| Compound | Symmetry | System | expt. | Method | Remark | Result |
|---|---|---|---|---|---|---|
| La2YO3 | P-3m1 | neutral La vacancy, 24-atom cell, from the pure elements | - | r²SCAN | - | formation energy 1.34 eV |
| SrAuAs | P-6m2 | neutral Au-on-As antisite, 24-atom cell | - | rMS-RPBEl | - | density of states within about 0.4 eV of the Fermi level 0.270 states/eV per atom |
| hexagonal Ni-Cu compound NiCu | P6_3/mmc, hexagonal | neutral Cu vacancy (V_Cu), 36-site supercell | - | r²SCAN | - | density of states within about 0.4 eV of the Fermi level 1.171 states/eV per atom |
| O1-nickel(IV) oxide | P-3m1, trigonal | Zn atom occupying a Ni lattice site (Zn_Ni), Zn doping level: 5.56% | - | SCAN+rVV10 | - | net spin moment of the cell 2 μB; largest spin moment on one atom 0.285 μB |
| tetragonal lead(II) titanate | P4mm, tetragonal | Lu atom occupying a Ti lattice site (Lu_Ti), site fraction 1/8 | - | PET-OMat-S (machine-learned potential) | - | substitution energy 0.11 eV |
| α-trisilicon tetranitride | - | Re atom occupying a Si lattice site (Re_Si) (site 1 of 2), site fraction 1/12 | - | r²SCAN+D3(BJ)-ATM | - | net spin moment of the cell 1 μB; largest spin moment on one atom 0.390 μB |
| Ni5GaBi | P4/mmm | Ge substituting for Bi, 1 in 4 | - | GGA-PBEsol | - | substitution energy -0.53 eV |
| orthorhombic zirconium ruthenium nitride (Zr4RuN2) | Cmcm, orthorhombic | F atom occupying a N lattice site (F_N), site fraction 1/8 | - | r²SCAN | - | lattice constant a 3.308 Å; lattice constant b 11.21 Å; lattice constant c 11.83 Å; mean distance from the doped site to its 6 nearest neighbours 2.453 Å; change in volume per atom 0.912 % |
| Sc2Co3Al | R-3m | - | - | GGA-PBEsol | - | density of states within about 0.4 eV of the Fermi level 1.262 states/eV per atom |
| trigonal chromium palladium telluride (Cr2PdTe6) | P-31m, trigonal | 2D slab, 2 layers thick | - | rVV10 | - | density of states within about 0.2 eV of the Fermi level 0.470 states/eV per atom; spin polarisation near the Fermi level 27.54 %; largest spin moment on one atom 2.813 μB |
| orthorhombic Mg-Ag-Pd-Zn compound Mg2AgPd3Zn2 | Fmmm, orthorhombic | - | - | SG4 | - | density of states within about 0.4 eV of the Fermi level 0.327 states/eV per atom; energy of mixing from MgAg2Zn and MgPd2Zn in the P4/mmm structure 18.36 meV/atom |
| Ge2SbTe4 | C2/m | - | - | GGA-PBEsol | - | formation energy -0.04 eV per atom |
| cubic aluminium orthovanadate (AlVO4) | F-43m, cubic | - | - | revTPSS | doubtful: it includes the strain energy of another functional's geometry | formation energy -2.54 eV per atom |
| rhombohedral gold bismuth telluride (AuBi2Te) | R-3m, rhombohedral | - | - | PET-OMat-S (machine-learned potential) | - | shear modulus (Hill average) 15.96 GPa; Young's modulus (Hill average) 43.59 GPa; elastic constant C11 77.87 GPa; elastic constant C12 43.12 GPa; elastic constant C13 47.94 GPa; elastic constant C33 57.85 GPa |
| monoclinic Sr-Rh-Ag compound Sr4RhAg2 | C2/m, monoclinic | (1 1 0) slab, 4.4 Å thin film | - | SOGGA | - | density of states within about 0.2 eV of the Fermi level 0.571 states/eV per atom |
| monoclinic Co-Ag-Cu compound Co2Ag2Cu | C2/m, monoclinic | (0 0 1) slab, 5.5 Å thin film | - | r²SCAN | - | calculated band gap 0.00 eV |
| rutile tin(IV) oxide | - | Zr atom occupying a Sn lattice site (Zr_Sn), site fraction 1/16 | - | r²SCAN | - | substitution energy -5.21 eV |
| rhombohedral copper chromium disulfide (CuCrS2) | R3m, rhombohedral | - | ordered moment 2.37 μB (for Cr, by neutron diffraction) | GGA-PBEsol | - | largest spin moment on one atom 2.660 μB |
| La3Pt7Ag2 | C2/m | neutral La vacancy (16-fold site), 36-atom cell, from the pure elements | - | r²SCAN | - | formation energy 2.46 eV |
| GaAl3Sb4 | Pmm2 | neutral Sb-on-Al antisite (site 2 of 2), 32-atom cell, from the pure elements | - | PBEsol+D3(BJ) | doubtful: it includes the strain energy of another functional's geometry | formation energy 1.45 eV |
| rhombohedral Ta-Nb-Ni compound Ta5Nb2Ni6 | R-3m, rhombohedral | - | - | PET-OMat-S (machine-learned potential) | - | lowest optical phonon at the zone centre (negative if imaginary) 79.49 cm⁻¹ |
| rhombohedral ordered In0.25Al0.75N | R3m, rhombohedral | (11-20) slab, 4.8 Å thin film | - | DFT-LDA | - | electron affinity 4.42 eV |
| TiNbNi2Zn2 | - | (10-10) film, about 15 Å thick, with Pt for the outermost Ni | - | r²SCAN | - | work function 4.96 eV |
| orthorhombic Mn-Fe-Pt-Ni compound MnFePt2Ni4 | Pmm2, orthorhombic | Au atom occupying a Pt lattice site (Au_Pt) (next to 4 Mn, 6 Ni and 2 Pt), site fraction 1/8 | - | r²SCAN | - | density of states within about 0.4 eV of the Fermi level 0.493 states/eV per atom; spin polarisation near the Fermi level -39.05 %; net spin moment of the cell 42.73 μB; largest spin moment on one atom 3.947 μB |